Simulation summary

Compound	System	Theory	Calculated band gap E_g [eV]	experimental value
scheelite lutetium orthovanadate	external pressure of 5 GPa	HLE16	2.58	LuVO4 (I41/amd) at ambient pressure: band gap 3.79 eV (normal-incidence reflectance maximum)